When VNbO4 (space group I41md) is calculated with PET-OMat-S (machine-learned potential) (remark: without LO-TO splitting), the maximum zone-center phonon frequency (no LO-TO splitting) is 785 cm⁻¹.
We ran PET-OMAD-S (machine-learned potential) on Hg5Se2Te3 (space group Cm) (remark: without LO-TO splitting) and found that its maximum zone-center phonon frequency (no LO-TO splitting) is 165 cm⁻¹.
We ran GGA-PBE on Mg2SSe (space group #115) (+1.2% biaxial strain in the (001) plane) (remark: without LO-TO splitting) and found that its maximum zone-center phonon frequency (no LO-TO splitting) is 312 cm⁻¹.
We ran GGA-PBEsol on 4H-SiC (-3.6% biaxial strain in the (0001) plane) (remark: without LO-TO splitting) and found that its maximum zone-center phonon frequency (no LO-TO splitting) is 947 cm⁻¹. Experiment gives unstrained SiC (3C (zinc blende), F-43m) a highest zone-centre phonon of 797.5 cm⁻¹ (292 K, FTIR reflectance).
When Al2CS (space group #160) (+1% uniaxial strain along [11-20]) is calculated with LDA (remark: without LO-TO splitting), the maximum zone-center phonon frequency (no LO-TO splitting) is 749 cm⁻¹.
When HgCd2STe2 (space group P3m1) is calculated with PET-OMat-S (machine-learned potential) (remark: without LO-TO splitting), the maximum zone-center phonon frequency (no LO-TO splitting) is 243 cm⁻¹.
We ran GFN1-xTB (tight binding) on InAlPAs (space group P3m1) (+1% biaxial strain in the (0001) plane) (remark: without LO-TO splitting) and found that its maximum zone-center phonon frequency (no LO-TO splitting) is 405 cm⁻¹.
We ran PBE+D3(BJ) on Al3PAs2 (space group P3m1) (remark: without LO-TO splitting) and found that its maximum zone-center phonon frequency (no LO-TO splitting) is 435 cm⁻¹.
When zinc-blende SiGe (space group F-43m) (+0.75% biaxial strain in the (001) plane) is calculated with SevenNet-0 (machine-learned potential) (remark: without LO-TO splitting), the maximum zone-center phonon frequency (no LO-TO splitting) is 330 cm⁻¹. Experimentally, Si0.5Ge0.5 (diamond-type random alloy, Fd-3m) has a highest zone-centre phonon of 490 cm⁻¹ (film, 300 K, Raman scattering).
We ran MACE-MPA-0 (machine-learned potential) on Ca2BiNbO6 (space group #87) (remark: without LO-TO splitting) and found that its maximum zone-center phonon frequency (no LO-TO splitting) is 753 cm⁻¹.
When MgO (+2.4% biaxial strain in the (001) plane, other dimensions held) is calculated with GGA-PBEsol (remark: without LO-TO splitting), the maximum zone-center phonon frequency (no LO-TO splitting) is 401 cm⁻¹. When unstrained MgO (rocksalt, Fm-3m) is measured, the highest zone-centre phonon is 401 cm⁻¹ (powder, IR absorption).
When 1T-PtSe2 (space group P-3m1) (-1% uniaxial strain along [0001]) is calculated with rev-vdW-DF2 (remark: without LO-TO splitting), the maximum zone-center phonon frequency (no LO-TO splitting) is 220 cm⁻¹.
When Zn2SeTe (space group #156) is calculated with GGA-PBEsol (remark: without LO-TO splitting), the maximum zone-center phonon frequency (no LO-TO splitting) is 212 cm⁻¹.
We ran MACE-MPA-0+D3(BJ) (machine-learned potential) on InGa3TeSe3 (space group P3m1) (remark: without LO-TO splitting) and found that its maximum zone-center phonon frequency (no LO-TO splitting) is 278 cm⁻¹.
When LaCoPtSi2 (space group #119) is calculated with PET-OMat-S (machine-learned potential) (remark: without LO-TO splitting), the maximum zone-center phonon frequency (no LO-TO splitting) is 351 cm⁻¹.
When TaNbP2 (space group Imm2) is calculated with PET-OMAD-S (machine-learned potential) (remark: without LO-TO splitting), the maximum zone-center phonon frequency (no LO-TO splitting) is 381 cm⁻¹.
When Co4HfZrSi4 (space group Cmmm) is calculated with PET-OMat-S (machine-learned potential) (remark: without LO-TO splitting), the maximum zone-center phonon frequency (no LO-TO splitting) is 499 cm⁻¹.
When CdCl2-type NiCl2 (-3% biaxial strain in the (0001) plane) is calculated with PBE+D3(BJ) (remark: without LO-TO splitting), the maximum zone-center phonon frequency (no LO-TO splitting) is 267 cm⁻¹.
When CsCl-type RuSi (+3.6% shear strain between [001] and [110]) is calculated with r²SCAN (remark: without LO-TO splitting), the maximum zone-center phonon frequency (no LO-TO splitting) is 281 cm⁻¹.
We ran PET-MAD-S 1.6 (machine-learned potential) on Sc2InN3 (space group #71) (at 6 GPa) (remark: without LO-TO splitting) and found that its maximum zone-center phonon frequency (no LO-TO splitting) is 577 cm⁻¹.
When Be2Zn3S3Se2 (space group #160) is calculated with GGA-PBEsol (remark: without LO-TO splitting), the maximum zone-center phonon frequency (no LO-TO splitting) is 558 cm⁻¹.
We ran GGA-PBE on Ba2LaTaO6 (space group #148) (remark: without LO-TO splitting) and found that its maximum zone-center phonon frequency (no LO-TO splitting) is 749 cm⁻¹.
When Mg2GeSiO6 (space group R3) is calculated with SevenNet-0 (machine-learned potential) (remark: without LO-TO splitting), the maximum zone-center phonon frequency (no LO-TO splitting) is 726 cm⁻¹.
We ran GGA-PBE on an ultrathin sheet of GeSnS2Se2 (on the lattice of ZrSnS2Se2) (remark: without LO-TO splitting) and found that its maximum zone-center phonon frequency (no LO-TO splitting) is 319 cm⁻¹.